Computed values

4H-germanium, +1% strain applied along the [0001] axis by PET-MAD-S 1.6 (machine-learned potential) → volume 23 Å³ per atom [experiment: unstrained Ge (Fd-3m): volume = 22.64 Å³/atom (298 K, diffraction)]